First-principles data

magnesium cadmium zinc telluride (MgCd₂Zn₂Te₅) (space group Imm2, orthorhombic) by r²SCAN -> calculated band gap 1.68 eV
SSe₂Zn₃ (space group Cmc2₁, orthorhombic) by r²SCAN -> calculated band gap 2.20 eV
rock salt zinc(II) oxide, (001) surface, t_film = 19.2 Å by HSE06@PBE -> calculated band gap 2.59 eV; vs expt.: bulk ZnO (phase not stated): band gap = 3.2 eV (probably optical gap)
ordered Ba₁.₅Sr₀.₅Bi (space group Immm, orthorhombic), (100) surface, t_film = 8.0 Å by PBEsol -> calculated band gap 0.00 eV
NNbO (space group I4₁md, tetragonal), (110) surface, t_film = 5.6 Å by PBE -> calculated band gap 1.90 eV; vs expt.: NNbO (P21/c): band gap = 2.1 eV (film)
IGZO (InGaZnO₄) (space group R3m, rhombohedral), (11-20) surface, t_film = 6.6 Å by HSE06 -> calculated band gap 3.29 eV; vs expt.: bulk InGaZnO4 (R-3m): band gap = 3.5 eV (single crystal)
ordered Mg₀.₅Zn₀.₅O (space group R3m, rhombohedral), (11-20) surface, t_film = 9.7 Å by PBE0@PBE -> calculated band gap 4.40 eV; vs expt.: Mg0.5Zn0.5O (alloy, P63mc): band gap = 4.5 eV (film)
ordered Hg₀.₅Zn₀.₅S (space group R3m, rhombohedral), (11-20) surface, t_film = 7.9 Å by optB86b-vdW -> calculated band gap 1.36 eV
silicon dioxide (SiO₂) (space group C222₁, orthorhombic), (110) surface, t_film = 13.1 Å by PBEsol -> calculated band gap 2.12 eV; vs expt.: bulk SiO2 (phase not stated): band gap = 9.0 eV (indirect)
ordered SiAs₀.₅P₀.₅ (space group Cm, monoclinic), 2D slab, thickness of 2 layers by HSE06@PBE -> calculated band gap 1.74 eV
palladium nickel silicide (PdNiSi₂) (space group P2₁/m, monoclinic), (001) surface, t_film = 17.5 Å by r²SCAN -> calculated band gap 0.00 eV
lithium tetrafluoroaluminate (LiAlF₄) (space group P-43m, cubic) by HSE06@PBE -> calculated band gap 9.38 eV
platinum palladium telluride (PtPdTe₄) (space group C2/m, monoclinic) by PBEsol -> calculated band gap 0.00 eV
calcium selenite (CaSeO₃) (space group Pnma, orthorhombic), (110) surface, t_film = 7.8 Å by PBE -> calculated band gap 4.09 eV
As₂GaIn₅N₄ (space group Cm, monoclinic) by HSE06+D3(BJ) -> calculated band gap 0.00 eV
Al₂AsGaP₂ (space group P3m1, trigonal), (11-20) surface, t_film = 3.9 Å by PW91 -> calculated band gap 2.00 eV